Computed values

With ωB97X, we obtain for Sn3CdPb2S6 (C2/m, no. 12) (remark: doubtful) a computed min. direct gap of 5.267 eV. Calculations on HfO2 (hafnium dioxide) (P42/nmc, no. 137) (biaxially strained by +3% in the (110) plane, cell otherwise fixed) with DFT-HSE06 yield a computed min. direct gap of 6.348 eV. Experimentally, unstrained HfO2 (monoclinic, P21/c) has a smallest direct gap of 5.61 eV (powder, 300 K, diffuse reflectance). With DFT (LDA), we obtain for LuSb2O4Cl (P4/mmm, no. 123) a computed min. direct gap of 1.309 eV. Calculations on Cd2PbRb2Se4 (C2/m, no. 12) with DD-RSH-CAM yield a computed min. direct gap of 2.886 eV. Calculations on TiSiO4 (I-4) (+3% biaxial strain in the (001) plane) with QSGW yield a computed min. direct gap of 8.815 eV. With DFT-HSE06, we obtain for CaO3 (Aea2, no. 41) (biaxially strained by +1.5% in the (001) plane, cell otherwise fixed) a computed min. direct gap of 4.647 eV. Calculations on MoO3-II (P21/m) with DFT-HSE06 yield a computed min. direct gap of 4.256 eV. Measurements on MoO3 (orthorhombic alpha-MoO3, Pnma) find a smallest direct gap of 3.2 eV (nanostructure, diffuse reflectance spectroscopy). With DFT-HSE06, we obtain for ordered GaP0.6Sb0.4 (R3m, no. 160) (+0.8% uniaxial deformation along [11-20]) a computed min. direct gap of 0.349 eV, a strain energy of 0.694 meV/atom and a uniaxial stress (+ tensile, − compressive) of 1.141 GPa. Calculations on GaIn2P3 (I-4m2, no. 119) with r2SCANh yield a computed min. direct gap of 1.730 eV. With optPBE-vdW, we obtain for ordered TiSnTe1.5S0.5Se2 (P1, no. 1) ([010]–[001] shear strain: +1.2%) (remark: doubtful: the gap is so narrow that the bands may be crossed or inverted) a computed min. direct gap of 0.325 eV. Calculations on MgSe2 (Pnnm, no. 58) (same cell size and shape as MgTe2) with DFT-HSE06 yield a computed min. direct gap of 1.700 eV. With DD-RSH-CAM, we obtain for InScMgS4 (Imma, no. 74) a computed min. direct gap of 2.127 eV. Calculations on ZnCa4Se5 (R-3m, no. 166) with DFT (LDA) yield a computed min. direct gap of 1.806 eV. With HSEsol, we obtain for ZnK2Cs2P2 (R-3m, no. 166) ((11-20)-plane biaxial strain: +1.5%) a computed min. direct gap of 1.723 eV. With GW (G₀W₀@r2SCAN), we obtain for VNbMgO2F8 (Cm, no. 8) a computed min. direct gap of 6.811 eV. With DD-RSH-CAM, we obtain for wurtzite AlP (P63mc) (at 2 GPa) a computed min. direct gap of 3.329 eV. Measurements on AlP (zincblende, F-43m) at ambient pressure find a smallest direct gap of 3.63 eV (4 K, optical). With DFT-PBEsol, we obtain for ordered Sc0.5Ga0.5N (R-3m, no. 166) (uniaxial ε_[11-20] = +2.4%, ε_⊥ = 0) a computed min. direct gap of 2.672 eV. With ωB97X, we obtain for Zn2CdHgS3Se (Amm2) (+2.25% biaxial strain in the (100) plane, other dimensions held) a computed min. direct gap of 5.773 eV, a strain energy of 9.517 meV/atom and a mean in-plane stress (negative in compression) of 3.344 GPa. Calculations on AuYO2 (P63/mmc, no. 194) with DFT-HSE06 yield a computed min. direct gap of 3.650 eV. Calculations on BaSe2S (P-421m, no. 113) (uniaxial ε_[100] = -3%, ε_⊥ = 0) with rSCAN yield a computed min. direct gap of 1.289 eV. Calculations on Ga6InP7 (R3m, no. 160) (under 6 GPa pressure) with DFT-HSE06 yield a computed min. direct gap of 2.155 eV. Calculations on Sc3LuS4F4 (I4mm, no. 107) with HISS+SOC yield a computed min. direct gap of 2.163 eV. Calculations on MgWO4 (magnesium tungsten oxide) (C2/c, no. 15) with HSE12 yield a computed min. direct gap of 5.811 eV. In the lab, MgWO4 (wolframite, P2/c) shows a band gap of 4.06 eV (direct, optical absorption). With evGW0@PBEsol, we obtain for AgHS (Aem2, no. 39) ((100)-plane biaxial strain: -0.75%) a computed min. direct gap of 3.827 eV.